* Re<sub>3</sub>Fe<sub>3</sub>Ga<sub>2</sub> [Pmmm]: r2SCAN net magnetic moment μ 0.97 Bohr magnetons per atom
* Nb<sub>2</sub>Mn<sub>4</sub>GeSi [P4/mmm]: LDA net magnetic moment μ 0.00 Bohr magnetons per atom
* FeCoCl3I [P1]: PBEsol net magnetic moment μ 1.17 Bohr magnetons per atom
* EuNiSn<sub>3</sub> [I4mm]: r2SCAN net magnetic moment μ 1.38 Bohr magnetons per atom
* Co<sub>6</sub>CuAg [Pmm2], at 10 gigapascals: MS-B86bl net magnetic moment μ 1.34 Bohr magnetons per atom
* V<sub>2</sub>Co<sub>3</sub>Ni [C2]: SOGGA11 net magnetic moment μ 0.28 Bohr magnetons per atom
* RbCrS<sub>2</sub>O<sub>8</sub> [P-3], under +3.6% shear between [0001] and [1-100]: HSE06 net magnetic moment μ 0.25 Bohr magnetons per atom [experiment: unstrained RbCrS2O8 (P-3): saturation moment per atom = 0.25 μB (powder, 1.8 K, magnetisation against field)]
* Mn<sub>2</sub>Cu<sub>9</sub>Sb [P4/mmm]: r2SCAN net magnetic moment μ 0.74 Bohr magnetons per atom
* URuGa<sub>5</sub> [P4/mmm]: r2SCAN net magnetic moment μ 0.00 Bohr magnetons per atom
* NaCrSe<sub>2</sub> [P-3m1], at 4.5 gigapascals: WC net magnetic moment μ 0.75 Bohr magnetons per atom [experiment: NaCrSe2 (R-3m) at ambient pressure: saturation moment per atom = 0.75 μB (single crystal, in a saturating field, 2 K, SQUID magnetometry)]
* GeIrF<sub>6</sub> [P-3]: PBEsol net magnetic moment μ 0.04 Bohr magnetons per atom
* CaMgCo<sub>4</sub> [F-43m]: r2SCAN net magnetic moment μ 0.99 Bohr magnetons per atom
* MnGe2 [P4/mmm], spins ferromagnetic: PBEsol+SOC net magnetic moment μ 0.22 Bohr magnetons per atom
* cerium fluorosulfide (CeSF) [P6<sub>3</sub>/mmc]: PBEsol+SOC net magnetic moment μ 0.30 Bohr magnetons per atom
* Sb<sub>4</sub>MnSe<sub>8</sub> [R-3m], (0001) biaxial strain, ε<sub>∥</sub> = +2.4%, ε<sub>⊥</sub> = 0: HSE06 (remark: doubtful: the run may have ended in a false, metastable or unconverged electronic or spin state) net magnetic moment μ 0.25 Bohr magnetons per atom
* LaPdMnGe<sub>2</sub> [I-4m2], ↑↑↓: MS-PBEl net magnetic moment μ 0.26 Bohr magnetons per atom